Simulation summary

At the PBEsol level, Nb2TaCN2 (P3m1) shows an enthalpy of formation of -1.00 eV/atom.

At the r2SCAN level, ZrTiC (R3m) shows an enthalpy of formation of -0.74 eV/atom.

At the PBEsol level, In2GaN3 (#164) shows an enthalpy of formation of 0.07 eV/atom.

At the r2SCAN level, ZrNb2CN2 (#139) shows an enthalpy of formation of -1.15 eV/atom.

At the LAK level, YRu2Si2 (I4/mmm) shows an enthalpy of formation of -0.95 eV/atom.

At the PET-OMAD-S (machine-learned potential) level, TaSiC2 (#115) shows an enthalpy of formation of 0.03 eV/atom.

At the PBEsol level, Ti2NbCN2 (#107) shows an enthalpy of formation of -1.43 eV/atom.

According to PBEsol, TiH2 (P42/mnm) has an enthalpy of formation of -0.37 eV/atom. When TiH2 (phase not stated) is measured, the formation enthalpy is -34.5 kcal/mol (298 K).

At the PBEsol level, SnB3 (R-3m) shows an enthalpy of formation of 0.53 eV/atom.

According to SCAN, zirconium dialuminide (ZrAl2) (#191) (remark: doubtful: it includes the strain energy of another functional's geometry) has an enthalpy of formation of -0.49 eV/atom. Experimentally, ZrAl2 (C14 Laves, MgZn2 type (hP12), P63/mmc) has a formation enthalpy of -0.5835 eV/atom (298 K, solution calorimetry in liquid Al).

According to PBE, W2GeSi3 (#99) has an enthalpy of formation of -0.22 eV/atom.

According to PBEsol, HfTiGe2 (#123) has an enthalpy of formation of -0.56 eV/atom.